First-principles data

At the DFT-PBEsol level, triclinic Si2GeN4 (P1) (uniaxial [010] strain of +1%, laterally clamped) (remark: without LO-TO splitting) shows a highest optical phonon frequency at Γ of 991 cm^-1.

At the DFT-r2SCAN level, orthorhombic Ag2SO4 (Fddd) (at the lattice parameters of Na2SO4) (remark: without LO-TO splitting) shows a highest optical phonon frequency at Γ of 1111 cm^-1.

According to MEAM (force field), hexagonal NiFe2Co (P-6m2) (remark: without LO-TO splitting) has a highest optical phonon frequency at Γ of 298 cm^-1.

According to PET-OMat-S (machine-learned potential), rhombohedral TlYS2 (R-3m) (at the lattice parameters of TlBiS2) (remark: without LO-TO splitting) has a highest optical phonon frequency at Γ of 244 cm^-1.

At the MACE-MPA-0 (machine-learned potential) level, tetragonal TiWO5 (I4mm) (remark: without LO-TO splitting) shows a highest optical phonon frequency at Γ of 919 cm^-1.

According to EAM (force field), B11 TiAg (P4/nmm) (remark: without LO-TO splitting) has a highest optical phonon frequency at Γ of 258 cm^-1.

At the SevenNet-0 (machine-learned potential) level, tetragonal PrGa2Al2 (I4/mmm) (remark: without LO-TO splitting) shows a highest optical phonon frequency at Γ of 219 cm^-1.

At the PBE+D3(BJ) level, monoclinic As2Se3 (C2/m) (biaxially strained by +2% in the (100) plane, cell otherwise fixed) (remark: without LO-TO splitting) shows a highest optical phonon frequency at Γ of 237 cm^-1.

According to MACE-MPA-0 (machine-learned potential), hexagonal ordered K0.5Li0.5Te (P63/mmc) (remark: without LO-TO splitting) has a highest optical phonon frequency at Γ of 206 cm^-1.

According to DFT-r2SCAN, ScGa3C3 (P-6m2) (on the lattice of ScIn3C3) (remark: without LO-TO splitting) has a highest optical phonon frequency at Γ of 501 cm^-1.

According to MACE-MPA-0 (machine-learned potential), Ti3Hf2CrN6 (P-6) (remark: without LO-TO splitting) has a highest optical phonon frequency at Γ of 600 cm^-1.

At the DFT-PBEsol level, WZ AlAs (-1% equibiaxial strain in (10-10)) (remark: without LO-TO splitting) shows a highest optical phonon frequency at Γ of 365 cm^-1. Experiment gives unstrained AlAs (zinc blende, F-43m) a highest zone-centre phonon of 363 cm⁻¹ (Raman).

According to DFT-PBEsol, tetragonal RuNi (P4/mmm) (under +4.5% shear between [001] and [100]) (remark: without LO-TO splitting) has a highest optical phonon frequency at Γ of 259 cm^-1.

According to MACE-MPA-0 (machine-learned potential), orthorhombic ordered Sn0.25Ge0.25Si0.5S2 (Pmmm) (remark: without LO-TO splitting) has a highest optical phonon frequency at Γ of 360 cm^-1.

According to PBE+D3(BJ), orthorhombic CaMgAsI (Pmm2) (+1% equibiaxial strain in (001)) (remark: without LO-TO splitting) has a highest optical phonon frequency at Γ of 329 cm^-1.

At the DFT-PBEsol level, tetragonal ordered Si0.5Ge0.25Sn0.25 (P-4m2) (-1% equibiaxial strain in (110)) (remark: without LO-TO splitting) shows a highest optical phonon frequency at Γ of 380 cm^-1.

At the SCC-DFTB (tight binding) level, 4H-Ag (P63/mmc) (uniaxial [1-100] strain of -0.75%) (remark: without LO-TO splitting) shows a highest optical phonon frequency at Γ of 106 cm^-1.

At the EAM (force field) level, α′-FeCo (remark: without LO-TO splitting) shows a highest optical phonon frequency at Γ of 289 cm^-1.

At the PET-MAD-S 1.6 (machine-learned potential) level, rhombohedral SrMgI4 (R-3m) (remark: without LO-TO splitting) shows a highest optical phonon frequency at Γ of 272 cm^-1.

At the MACE-MPA-0 (machine-learned potential) level, trigonal ordered CuIn0.5Ga0.5O2 (P-3m1) (+2.4% equibiaxial strain in (0001)) (remark: without LO-TO splitting) shows a highest optical phonon frequency at Γ of 651 cm^-1.

At the PBE+D3(BJ) level, trigonal AlScO3 (P3m1) (remark: without LO-TO splitting) shows a highest optical phonon frequency at Γ of 790 cm^-1.

At the DFT-PBEsol level, CuPt-ordered GaP0.5As0.5 (remark: without LO-TO splitting) shows a highest optical phonon frequency at Γ of 350 cm^-1.

According to GFN1-xTB (tight binding), zinc-blende InAs (-0.8% equibiaxial strain in (001)) (remark: without LO-TO splitting) has a highest optical phonon frequency at Γ of 231 cm^-1. Experiment gives unstrained InAs (F-43m) a highest zone-centre phonon of 215 cm⁻¹ (polycrystal, far-infrared reflectivity).

According to DFT-PBE, K2PtCl6-type Rb2MoCl6 (remark: without LO-TO splitting) has a highest optical phonon frequency at Γ of 319 cm^-1.